Crystal, Space group, Functional, Result, experimental value
Rh3MnCa2, "R-3m, No. 166", DFT (r2SCAN), nearest neighbours (Mn–Rh) 2.60 Å; nearest neighbours (Ca–Rh) 3.02 Å, -
Gd2GeB2O8, "Pbcn, No. 60", DFT (r2SCAN), volume 10.7 Å³ per atom, "volume 10.67 Å³/atom (293 K, diffraction)"